Computed values

Y$_{2}$Mn$_{3}$NiSi$_{4}$ (P$\bar{4}$m2, #115) | PET-OMat-S (machine-learned potential) | volume: 15.4 Å³/atom
C$_{8}$H$_{6}$BrN$_{3}$O$_{2}$ (P$\bar{1}$, #2), biaxial ε$_{∥}$ = +1.2%, (001) plane | r2SCAN+D3(BJ) | volume: 10.9 Å³/atom; vs observed: unstrained C8H6BrN3O2 (P-1): volume 11.27 Å³/atom (298 K, diffraction)